First-principles data

At the HSE12+SOC level, Au2Ge3Mg2SiSr2 [C2, #5] shows a theoretical E_gap of 0.00 eV. According to PET-OMat-S (machine-learned potential), Ge2La2Te [R-3m, #166] has an elastic stiffness constant C44 of 34.25 GPa, a Poisson's ratio (Voigt–Reuss–Hill average) of 0.368, a speed of sound (longitudinal, polycrystalline) of 3.385 km/s, a transverse sound velocity vt of the polycrystalline aggregate of 1.549 km/s and a ΘD (elastic) of 170.4 K. At the optB86b-vdW level, Tl2Te (thallium(I) telluride) [P-3m1, #164] shows an average volume per atom of 35.0 A^3/atom. Experiment gives Tl2Te (C2/c) a volume of 32.68 Å³/atom (293 K, diffraction). According to PBEsol, Lu2MgO6Si [I4/m, #87] (remark: without LO-TO splitting) has a highest Γ-point phonon frequency of 813 1/cm. At the PET-OMat-S (machine-learned potential) level, rhodium copper arsenide (RhCuAs) [F-43m, #216] (remark: without LO-TO splitting) shows a highest Γ-point phonon frequency of 222 1/cm. At the PBEsol level, francium thallium chloride (FrTl2Cl3) [I4/mmm, #139] shows a theoretical E_gap of 2.99 eV. According to MS-B86bl, Na2SbTe4Y [P2/m, #10] has a formation energy from the elements of -0.94 eV atom⁻¹. According to PBEsol, MgAg2SnTe4 [I-4] (-2.4% uniaxial strain along [100]) has an elastic strain energy of 1.253 meV atom⁻¹ and a stress along the uniaxial loading direction (positive for tension) of -0.496 GPa. At the rSCAN level, sodium barium sulfide (Na2BaS2) [I4/mmm, #139] shows a theoretical minimum direct band gap of 2.748 eV. According to PBEsol+DMFT, D019 InNi3 (-1.6% uniaxial strain along [1-100]) has a highest long-lived on-site d-electron moment in the paramagnetic (PM) phase of 0.184 μB, a largest instantaneous d-shell magnetic moment of 1.004 μB and a quasiparticle mass renormalization of 1.849. According to r2SCAN, α-cristobalite germania (-1.5% biaxial strain in the (100) plane) has a lattice constant c of 7.006 angstrom, a theoretical density of 4.038 g cm⁻³, an avg. NN distance rNN of 1.744 angstrom, a smallest first-neighbour distance of germanium of 1.743 angstrom, a longest Ge–X distance (X = first-shell neighbor) of 1.746 angstrom and an out-of-plane strain normal to (100) of 0.441 %. In experiments on unstrained GeO2 (phase not stated), the density is 4.228 g/cm³ (given as specific gravity). In experiments on unstrained GeO2 (α-cristobalite type, P41212), a = 4.99, c = 7.06 Å. According to PET-OMAD-S (machine-learned potential), A15 V3Ir [Pm-3n] (remark: without LO-TO splitting) has a highest Γ-point phonon frequency of 316 1/cm. According to r2SCAN, Sc2S3 (scandium(III) sulfide) [Fddd, #70] has an average volume per atom of 21.4 A^3/atom. At the HSE06 level, Ge7Si4Sn [P1, #1] shows an average volume per atom of 22.8 A^3/atom. According to LDA, Cu2S4SiSr [I-42m, #121] has an average volume per atom of 18.7 A^3/atom. At the HSE06 level, intermetallic ScIrFeGa [F-43m, #216] shows a net magnetization of 0.62 μ_B/atom. According to r2SCAN, ZnVF6 [P312] (on the lattice of ZnNbF6) has a theoretical E_gap of 0.50 eV. At the HSE06 level, Cl2PbSiSr2 [C2/c, #15] (remark: doubtful: the cell and its end members may not have kept one structure) shows a ΔE_mix vs. Immm Sr3SiCl2 and Immm Pb3SiCl2 of -169.7 meV atom⁻¹. At the r2SCAN level, LaGaIn2O6 [R-3] (remark: without LO-TO splitting) shows a highest Γ-point phonon frequency of 594 1/cm. According to PBEsol, GeK2MoN4 [I-4, #82] has an electron band mass of 1.06 m0. At the r2SCAN+D3(BJ) level, AsFS3Se2 [P1, #1] shows an average volume per atom of 24.3 A^3/atom. According to DSH, Na2S4SiZn [I-4, #82] (on the lattice of Na2ZnSiSe4) has a theoretical minimum direct band gap of 4.821 eV. According to PBEsol+D3(BJ), Ba3S2Te [P-3m1, #164] has a frequency of the lowest Γ-point optical mode (negative values denote imaginary frequencies) of 65.38 1/cm. According to LC-ωPBE, As3Ga2In5P4 [R3m, #160] has a theoretical E_gap of 5.13 eV.